Simulation summary

YMg3AsP2 (space group P63mc); r2SCAN+rVV10; theoretical minimum direct band gap: 1.79 eV
Rb3Mg4Ga4NOF24 (space group #8); DFT-HSE06; theoretical minimum direct band gap: 4.09 eV; theoretical band gap with SOC: 4.09 eV
Mn3MoO6 (space group #146); DFT-HSE06; theoretical minimum direct band gap: 2.34 eV; ρ_calc: 5.19 g/cm3; energy relative to the most stable decomposition products: 49 meV/atom
BaMnFe4O8 (space group #162); DFT-HSE06; theoretical minimum direct band gap: 3.60 eV; ρ_calc: 4.95 g/cm3; energy relative to the most stable decomposition products: 25 meV/atom
Cu3AsO4 (space group #121); DFT-HSE06; theoretical minimum direct band gap: 0.55 eV
BaMo2O7 (space group #2); DFT-r2SCAN; theoretical minimum direct band gap: 2.41 eV
YPO4 (space group #62); DFT-r2SCAN; theoretical minimum direct band gap: 6.26 eV; vs experiment: YPO4 (I41/amd): optical gap 8.55 eV (powder, 7 K, exciton peak in VUV luminescence excitation spectrum)
GeNb2O5 (space group #2), spin polarisation off; DFT-r2SCAN; theoretical minimum direct band gap: 0.50 eV
Sc2RhO5 (space group P2/c); DFT-r2SCAN; theoretical minimum direct band gap: 0.35 eV
Cs2ZnSb2Te5 (space group Pnma); HSEsol; theoretical minimum direct band gap: 1.34 eV; ρ_calc: 5.41 g/cm3; energy relative to the most stable decomposition products: -6 meV/atom
HgTe (space group #62); DFT-HSE06; theoretical minimum direct band gap: 1.13 eV; theoretical band gap with SOC: 0.46 eV; vs experiment: HgTe (F-43m): band gap 0 eV (a semimetal, at an unstated temperature)
Lu2RuO5 (space group #12); DFT-HSE06; theoretical minimum direct band gap: 1.99 eV; ρ_calc: 8.77 g/cm3
TiGe2N4 (space group #148); r2SCAN+rVV10; theoretical minimum direct band gap: 2.43 eV
ZrPS4Cl (space group #2); DFT-HSE06; theoretical minimum direct band gap: 2.41 eV
Mg3Cd2O5 (space group #11); DFT-r2SCAN; theoretical minimum direct band gap: 0.81 eV
AgMo(PO4)F2 (space group #11); r2SCAN+rVV10; theoretical minimum direct band gap: 0.92 eV